Simulation summary

According to evGW0@r2SCAN, CdCu2S2Se2Si (space group Fmm2) (under 1 GPa pressure) has a computed energy band gap of 1.48 eV.
At the HSE06 level, BaIr (space group R-3m) (under 6 GPa pressure) shows a computed energy band gap of 0.00 eV.
At the LDA level, Cd5MgTe7Zn (space group Cm) shows a computed energy band gap of 0.80 eV.
At the evGW@r2SCAN level, LaYO3 (lanthanum yttrium oxide) (space group P-3m1) (under 2.5 GPa pressure) shows a computed energy band gap of 6.20 eV.
At the r2SCAN level, RbSnAs (space group R3m) (on the lattice of KSnAs) shows a computed energy band gap of 0.77 eV.
At the r2SCAN level, stannite Cu2ZnGeSe4 (space group I-42m) (+1.8% shear strain between [001] and [100]) (remark: doubtful: the gap is so narrow that the bands may be crossed or inverted) shows a computed energy band gap of 0.09 eV. When unstrained Cu2ZnGeSe4 (I-4) is measured, the band gap is 1.38 eV (powder, diffuse reflectance).
At the HSE06 level, HfS4Ti (space group Pmn21) shows a computed energy band gap of 1.20 eV.
According to HSE06, C4Mo2VW (space group Pmm2) has a computed energy band gap of 0.00 eV.
At the HSE06 level, NbRh3In2 (space group P4/mmm) shows a computed energy band gap of 0.00 eV.
According to r2SCANh+SOC, Cs3I5Li2 (space group Imm2) has a computed energy band gap of 4.70 eV.
At the WC level, Al2AsGaInN3 (space group Pm) shows a computed energy band gap of 0.00 eV.
According to HSE06, C2TaV (space group Pmmn) has a computed energy band gap of 0.00 eV.